Na₂CaSnO₄ (space group C2/m), under biaxial strain of -0.8% in the (010) plane by HSE06@PBE => computed VBM–CBM gap 3.85 eV
NbTaNa<sub>2</sub>As<sub>4</sub> (space group C2/m, No. 12) by DFT-PBE => electronic density of states near the Fermi level (within about 0.2 eV) 0.354 states/eV per atom
Se (space group Pmma, No. 51), -3% isotropic strain within the (001) plane by r²SCAN+D3(BJ) => electronic density of states near the Fermi level (within about 0.2 eV) 0.380 states/eV per atom, average Fermi velocity 10.83 10⁵ m/s, mean biaxial stress (tension positive) -5.158 GPa
Co<sub>2</sub>Mn<sub>2</sub>N (space group P4/mmm, No. 123) by DFT (r2SCAN) => magnetization M 1.91 μB/atom
Cd2Mg2S3Se (space group Cm) by SevenNet-l3i5 (machine-learned potential) => V/N 25.6 Å³ per atom
MoW<sub>3</sub>Se<sub>5</sub>Te<sub>3</sub> (space group P3m1, No. 156), sheared by +1.5% between the [11-20] and [0001] axes by rev-vdW-DF2 => total energy per atom referenced to zero strain 0.277 meV/atom, shear stress component 0.267 GPa
TiZrHf<sub>2</sub>O<sub>8</sub> (space group I-4, No. 82), +2.4% isotropic strain within the (100) plane by r²SCAN+D3(BJ) => V/N 11.2 Å³ per atom
γ-MoC (space group P-6m2), at 9 GPa by DFT (LDA) => electronic density of states near the Fermi level (within about 0.2 eV) 0.203 states/eV per atom, average Fermi velocity 5.893 10⁵ m/s
Be4I5Br3 (space group P1) by GLLB-SC => CBM effective mass 0.90 m_0
ordered ZnS<sub>0.5</sub>Se<sub>0.5</sub> (space group P3m1, No. 156), -2.4% isotropic strain within the (0001) plane by DFT-PBEsol => orientationally averaged effective hole mass (harmonic average) 0.310 m_0, total energy per atom referenced to zero strain 11.11 meV/atom, mean biaxial stress (tension positive) -3.669 GPa
beta-brass (CuZn) (space group Pm-3m) by DFT-PBEsol (remark: without LO-TO splitting) => highest Γ-point phonon frequency 213 cm-1
HfSiO4 (space group I41/amd) by DFT-PBEsol => ε<sub>s</sub> 11.8 [experiment: static permittivity = 9.71 (powder, LCR meter at 1 MHz)]